{"compound": "Cs2CaMgF6", "space_group": "Fm-3m", "method": "r2SCAN", "calculated minimum direct band gap [eV]": 8.35}
{"compound": "tetragonal RbNaHfF6", "space_group": "P4/nmm", "method": "r2SCAN", "net magnetic moment μ [μB per atom]": 0.00}
{"compound": "triclinic TlMgVO4", "space_group": "P1", "method": "r2SCAN", "average volume per atom [Å^3/atom]": 17.1}
{"compound": "rhombohedral RhTe6", "space_group": "R-3", "method": "r²SCAN+rVV10", "formation energy per atom [eV/atom]": -0.17}
{"compound": "tetragonal EuBi2O4Cl", "space_group": "P4/mmm", "method": "PBE", "average volume per atom [Å^3/atom]": 17.7, "measured": "volume 16.82 Å³/atom (diffraction)"}
{"compound": "1T-vanadium(II) iodide", "method": "r²SCAN+U", "average volume per atom [Å^3/atom]": 34.8}
{"compound": "Ba2TaMoO6", "space_group": "Fm-3m", "method": "HSE06", "crystallographic density D_x [g/cc]": 7.83}
{"compound": "monoclinic In(OH)2F·H2O", "space_group": "Pc", "method": "r²SCAN+rVV10", "crystallographic density D_x [g/cc]": 4.09, "energy above the convex hull of competing phases [meV atom⁻¹]": -5, "atomization energy per atom [eV/atom]": 3.90}
{"compound": "tetragonal zinc thioindate", "space_group": "I-42m", "method": "HSE06", "calculated minimum direct band gap [eV]": 1.74, "measured": "ZnIn2S4 (hexagonal, P63mc): band gap 2.4 eV (powder, UV-vis diffuse reflectance)"}
{"compound": "Cs2OsCl6", "space_group": "Fm-3m", "method": "r²SCAN+rVV10", "net magnetic moment μ [μB per atom]": 0.22}
{"compound": "cubic ScRh2Si", "space_group": "Fm-3m", "method": "r2SCAN", "formation energy per atom [eV/atom]": -0.98}
{"compound": "cubic Cs2FeAuF6", "space_group": "Fm-3m", "method": "r2SCAN", "average volume per atom [Å^3/atom]": 17.6}
{"compound": "orthorhombic Ba2SbAs", "space_group": "P212121", "method": "r²SCAN+rVV10", "energy above the convex hull of competing phases [meV atom⁻¹]": 33}
{"compound": "BaSc2OF6", "space_group": "Cmmm", "method": "PBEsol, harmonic", "lowest non-acoustic phonon frequency at Γ using the PBEsol functional (negative values denote imaginary modes) [cm⁻¹]": 18, "GGA-PBEsol frequency of the top Gamma-point phonon excluding the LO shift [cm⁻¹]": 798, "PBEsol frequency of the softest cell-doubling mode (negative values denote imaginary modes) [cm⁻¹]": -101, "most negative imaginary-mode wavenumber calculated with the PBEsol functional (0 if none) [cm⁻¹]": -101, "ω_max (PBEsol phonons) [cm⁻¹]": 911}
{"compound": "orthorhombic Cs2Ag2ZrSe4", "space_group": "C222", "method": "HSEsol", "net magnetic moment μ [μB per atom]": 0.00}
{"compound": "hexagonal Ba3FeN3", "space_group": "P63/m", "method": "HSE06", "calculated VBM–CBM gap [eV]": 0.29}
{"compound": "spinel cadmium thiochromite", "space_group": "Fd-3m", "method": "r2SCAN", "maximum atomic magnetic moment μ_max [μ_B]": 2.81, "saturation magnetic polarisation J_s [T]": 0.51, "measured": "ordered moment 3 μB (normal cubic spinel, single crystal, for Cr, 2 K, SQUID magnetometry), saturation moment per atom 0.793 μB (spinel, single crystal, 4.2 K, vapor transport grown)"}
{"compound": "hexagonal SrGaSn", "space_group": "P-6m2", "method": "r2SCAN", "formation energy per atom [eV/atom]": -0.62}
{"compound": "orthorhombic CuHCl2F", "space_group": "Pnma", "method": "PBEsol", "average volume per atom [Å^3/atom]": 16.4}
{"compound": "monoclinic Ba2Lu2ZrO7", "space_group": "C2/m", "method": "HSE06", "formation energy per atom [eV/atom]": -3.30}
{"compound": "SrSb2O6", "space_group": "P63/mcm", "method": "r2SCAN", "net magnetic moment μ [μB per atom]": 0.00}
{"compound": "CsPdBr3", "space_group": "Ibam", "method": "r²SCAN+rVV10", "formation energy per atom [eV/atom]": -1.07}
{"compound": "trigonal Ca3Be23Si4", "space_group": "P321", "method": "r2SCAN", "average volume per atom [Å^3/atom]": 11.9}
{"compound": "monoclinic Cu2SiS3", "method": "r2SCAN", "formation energy per atom [eV/atom]": -0.55}